Computed values

tetragonal Ni5Au3 in I4/mmm, tetragonal
functional: EAM (force field)
compression modulus: 134 GPa

triclinic ordered Si2.25Ge0.75N4 in P1, triclinic, -0.5% (100) biaxial strain
functional: GFN1-xTB (tight binding)
volume: 11.7 Å^3/atom

tetragonal Hf2TaNbC4 in I4/mmm, tetragonal
functional: GGA-PBEsol
remark: doubtful: it includes the strain energy of another functional's geometry
enthalpy of formation: -0.84 eV/atom

Al5P2As3 in Imm2
functional: GFN1-xTB (tight binding)
remark: without LO-TO splitting
highest-frequency Γ mode without LO–TO splitting: 421 cm-1

L12 Fe3Ni
functional: GGA-PBEsol
remark: doubtful
net spin moment: 1.51 μB/atom

Be5Au in F-43m
functional: GGA-PBE
compression modulus: 142 GPa

MoCoB in Pnma, +1% biaxial strain in the (010) plane
functional: GGA-PBE
maximum distance from B to its first-shell neighbors: 2.445 Å
out-of-plane strain normal to (010): -0.939 %

tetragonal SiGe5 in I-4m2, tetragonal, at p = 3 GPa
functional: rev-vdW-DF2
calculated minimum direct energy gap: 0.501 eV

L12 TiPt3 in Pm-3m, cubic, biaxially strained by +2.4% in the (001) plane, cell otherwise fixed
functional: MACE-MPA-0 (machine-learned potential)
ΔE vs. the undeformed cell: 28.00 meV per atom
average in-plane normal stress (+ tensile, − compressive): 11.35 GPa

Ti9Nb in P-6m2, +3% uniaxial strain along [0001]
functional: rev-vdW-DF2
near-Fermi-level density of states (DOS, window half-width ≈ 0.2 eV): 1.284 states/eV per atom

monoclinic ordered Sn0.25Ge0.75O2 in C2/m, monoclinic
functional: GGA-PBE
volume: 10.4 Å^3/atom

tetragonal Cu3In2GaSe6 in P-4m2, tetragonal, -1% (001) biaxial strain
functional: GGA-PBEsol
out-of-plane strain normal to (001): 1.282 %

trigonal CdHgSeTe in P3m1, trigonal, +2.25% [0001]/[11-20] shear strain
functional: r²SCAN
calculated band gap: 0.00 eV

AgNO3 in R-3c
functional: GGA-PBEsol
volume: 12.8 Å^3/atom
experimental value: AgNO3 (Pbca): volume = 12.97 Å³/atom (diffraction)

Pb2ZrTiO6 in Pmm2
functional: MACE-MPA-0 (machine-learned potential)
lowest zone-center optical phonon frequency (negative if imaginary): 37.40 cm-1

tetragonal ordered AlAs0.5Sb0.5 in P-4m2, tetragonal
functional: GGA-PBE
enthalpy of formation: -0.29 eV/atom